Calculated properties

## thiospinel CuTi2S4 [Fd-3m, cubic]
DFT (r2SCAN) results
volume: 18 Å³ per atom
expt.: volume = 17.89 Å³/atom (293 K, diffraction)